First-principles data

Task: estimate the HSEsol result for MgLaCuP2 in P3m1.
Answer: calculated direct gap Eg,dir 1.782 eV

Q: What does PBEsol give for alpha-cristobalite germanium(IV) oxide (under biaxial strain of +1% in the (110) plane)?
A: The V/N is 15 Å³ per atom.
When unstrained GeO2 (P42/mnm) is measured, the volume is 9.22 Å³/atom (diffraction).

Task: estimate the r2SCAN result for barium triselenide in P-42_1m.
Answer: V/N 29 Å³ per atom
Experimentally, BaSe3 (P-421m) has a volume of 28.15 Å³/atom (diffraction).

Task: estimate the r2SCAN result for aluminium monoxycarbide in P-4m2.
Answer: harmonic average of the effective mass of holes over crystal directions 0.698 m0, Hill-averaged shear modulus GH 104.7 GPa, Hill-averaged Young's modulus 259.2 GPa, elastic stiffness coefficient c11 353.6 GPa and elastic stiffness coefficient c12 71.83 GPa

Q: What does HSE06 give for MgZnS2 in P3m1 ([1-100] axis strained uniaxially by +3%)?
A: The calculated VBM–CBM gap is 3.5 eV.

Q: What does r2SCAN give for Na2Li2TiO4 in C2/m?
A: The calculated density is 2.916 g/cm3, the mean distance to the closest neighbouring atom is 1.994 Å, the unit-cell edge length a is 10.75 Å, the b-axis length is 3.072 Å, the cell parameter along the c axis is 7.570 Å and the β (conventional cell) is 128.5 °.

Task: estimate the r2SCAN result for normal spinel magnesium aluminium oxide ([111] axis strained uniaxially by -1.5%) (remark: without LO-TO splitting).
Answer: highest optical phonon frequency at Γ 782 cm-1
When unstrained MgAl2O4 (cubic spinel, Fd-3m) is measured, the highest zone-centre phonon is 768 cm⁻¹ (single crystal, confocal Raman).

Task: estimate the PBEsol on HSE06 bands+SOC result for wurtsalt ZnZrN2.
Answer: directionally averaged hole mobility at room temperature 109.2 cm²/(V s), μh in the basal plane at room temperature 136.9 cm²/(V s) and hole mobility along the c axis at room temperature 53.80 cm²/(V s)